| Compound | Symmetry | Case | Method | Result | experimental value |
|---|---|---|---|---|---|
| trigonal Te | - | on the r2SCAN+rVV10 structure | LC-ωPBE | calculated least direct gap 4.62 eV | band gap 0.34 eV (300 K) |
| cubic Mo | No. 229 | - | r²SCAN+D3 | volume 15.4 Å³ per atom | volume 15.57 Å³/atom (diffraction) |